Computed values

## MnScSi(001) surface (No. 129), thickness t = 13.3 Å
mBEEF results
density of states within about 0.2 eV of the Fermi energy: 0.377 states/eV per atom
electron spin polarization in an energy window around E_F: -33.46 %
maximum site-projected spin moment: 2.300 Bohr magnetons

## Cd2HgSSe2 (P3m1), (11-20) surface, 10.6 Å film
DFT-HSE06 results
surface formation energy: 0.27 J m⁻²

## tetragonal CuO2Sr, Al dopant on a Cu site, x_Al = 8.33%
DFT-r2SCAN results
lattice parameter along the a axis: 3.914 Å
lattice parameter c: 3.439 Å
average of the 4 shortest interatomic distances from the doping site: 1.844 Å
ΔV_atom/V_atom: 0.147 %

## BaFeH8Mg2(10-10) surface (No. 164), thickness t = 3.9 Å
DFT-HSE06 results
IP: 5.00 eV

## CdSb2 (No. 98), Si dopant on a Sb site, site fraction 1/16
DFT-HSE06 results
remark: doubtful: it includes the strain energy of another functional's geometry
substitution energy E_sub: 1.62 eV

## CaIn2Pd(001) surface (No. 63), thickness t = 3.9 Å
HSE03 results
density of states within about 0.2 eV of the Fermi energy: 0.914 states/eV per atom

## Pt7PdGe3Si5 (Pm), neutral Si vacancy (site 4 of 5), 32-atom cell
DFT-r2SCAN results
average outward displacement of the defect's nearest neighbors: -0.002 Å
greatest distance moved by any host atom: 0.135 Å

## BaPdZn2 (No. 160)
HSE12s results
density of states within about 0.2 eV of the Fermi energy: 0.520 states/eV per atom
mean carrier speed at the Fermi energy: 6.022 10⁵ m/s

## AgCa2F8La (No. 139), Sr dopant on a Ca site, site fraction 1/4
DFT-r2SCAN results
substitution energy E_sub: -0.02 eV

## Ag8Rh (No. 139)
vdW-DF-C09 results
density of states within about 0.2 eV of the Fermi energy: 0.402 states/eV per atom

## Mg5Ta3N8 (R-3m), neutral Mg-on-Ta antisite, 32-atom cell
DFT-HSE06 results
density of states within about 0.4 eV of the Fermi energy: 0.119 states/eV per atom

## AuInTe3Zr(010) surface (No. 63), thickness t = 7.5 Å
DFT-PBEsol results
surface formation energy: 0.15 J m⁻²

## Mo3S3Se2Te (No. 1), neutral S vacancy defect (site 2 of 3), periodic cell with 36 atoms
HSE06+D3(BJ) results
theoretical largest spacing between adjacent energy levels near the Fermi level: 0.888 eV
theoretical energy separation between the highest filled and lowest empty states: 0.888 eV

## NbSe2I2 (C2/m), sheet, 1 layer
HSE06+D3 results
cleaving energy: 0.18 J m⁻²

## BaPbZn (No. 63)
DFT-PBEsol results
atomic volume: 31.7 Å3/atom
measured: BaPbZn (P63/mmc): volume = 32.34 Å³/atom (diffraction)

## Sc5SnTe5(010) surface (No. 12), thickness t = 8.7 Å
SevenNet-l3i5 (machine-learned potential) results
surface formation energy: 0.31 J m⁻²